Simulation summary

We ran PBE+U on Bi2Mn2Al2O9 (Pbam, no. 55) and found that its lattice parameter a is 7.946 Å, its b lattice parameter is 8.754 Å and its c-axis lattice parameter is 5.851 Å.

We ran LDA on InAlN2 (P3m1, no. 156) and found that its formation energy is -0.81 eV/atom.

We ran HSE06@PBE on matlockite-type BaFCl and found that its calculated band gap Eg is 6.87 eV.

We ran r2SCAN on Cd3SeTe2 (C222, no. 21) (-3% equibiaxial strain in (100)) and found that its first-shell Se bond distance (max.) is 2.693 Å and its strain perpendicular to the (100) plane is 3.514 %.

When D03 Fe3Ga (Fm-3m) (spins alternating (110) planes) is calculated with revPBE, the D(E) averaged from about 0.4 eV below to about 0.4 eV above EF is 1.164 states/eV per atom, the maximum spin magnetic moment on a single atom is 2.318 Bohr magnetons and the energy relative to the ferromagnetically initialized state is 137.8 meV per Fe atom. Experimentally, Fe3Ga (Fm-3m) has an ordered moment of 2.18 μB (for Fe, 298 K, site D).

When Ca2TiMnO6 (P4/mmm) is calculated with PET-OMat-S (machine-learned potential), the bulk modulus K is 163 GPa.

When TlSbHf2O6 (Amm2, no. 38) is calculated with PBEsol, the directionally averaged hole effective mass (harmonic mean) is 0.699 m₀.

We ran SevenNet-0 (machine-learned potential) on rocksalt sodium iodide (remark: without LO-TO splitting) and found that its highest Γ-point phonon frequency is 96 1/cm. In experiments on NaI (Fm-3m), the highest zone-centre phonon is 115 cm⁻¹ (film, far-infrared transmission).